## intermetallic Ta2Mo [#123]
DFT-PBEsol results
atomic volume: 16.8 A^3/atom

## NaLi2Se8S [Imm2]
r2SCAN+D3(BJ)-ATM results
E_f: -0.46 eV atom⁻¹

## SrMgZnAgSi2 [Cm]
HISS results
N(E) within ~0.4 eV of E_F: 0.273 states/eV per atom

## Sr3CaO4 [Pm-3m]
rigid-ion Morse (force field) results
atomic volume: 16.2 A^3/atom

## cubic InN, uniaxial [110] strain of +2%
DFT-r2SCAN results
calculated VBM–CBM gap: 0.00 eV
experiment: unstrained InN (zincblende, F-43m): band gap = 0.61 eV (direct)

## Al2Mg2S3Te2 [#164]
M06 results
calculated VBM–CBM gap: 3.65 eV

## hexagonal Co3N
DFT-HSE06 results
remark: doubtful
atomic volume: 11.1 A^3/atom

## CsLiCdO2 [P3m1]
DFT-PBEsol results
calculated E_g (direct): 1.401 eV

## Be2Hg2STe3 [#25], -3% biaxial strain in (001), no Poisson relaxation
optB86b-vdW results
strain energy: 17.72 meV atom⁻¹
average in-plane stress (tensile positive): -3.817 GPa

## intermetallic NbMo7 [#123]
DFT-HSE06 results
remark: without LO-TO splitting
highest optical phonon frequency at Γ: 274 cm^-1

## AgGa2PTe2 [I-4m2]
DFT-PBEsol results
lowest ω_opt(Γ) (< 0 if imaginary): 27.08 cm^-1

## YVO4 [I41/amd], at 6 GPa
DFT (LDA) results
calculated VBM–CBM gap: 2.73 eV
experiment: YVO4 (I41/amd) at ambient pressure: optical gap = 3.7 eV (powder, 295 K, inflection point of the photoluminescence excitation edge)

## PbTe [P63/mmc], -1.6% uniaxial strain along [11-20]
DFT-HSE06 results
calculated E_g (direct): 0.510 eV
strain energy: 1.113 meV atom⁻¹
uniaxial stress (tension positive): -0.628 GPa
experiment: unstrained PbTe (rocksalt, Fm-3m): smallest direct gap = 0.32 eV (300 K)

## B3InPSb3 [#25]
DFT-r2SCAN results
calculated density: 5.456 g/cc
average nearest-neighbor distance: 2.288 Å
lattice parameter along the a axis: 3.407 Å
unit-cell parameter b: 3.467 Å
lattice parameter c: 14.01 Å
mean B-site bond distance (CN = 4): 2.160 Å

## intermetallic Pd2PtAu [#123]
EAM (force field) results
lowest ω_opt(Γ) (< 0 if imaginary): 63.55 cm^-1

## Na3TaSSe3 [R3m]
DFT (LDA) results
remark: doubtful: it includes the strain energy of another functional's geometry
E_f: -0.90 eV atom⁻¹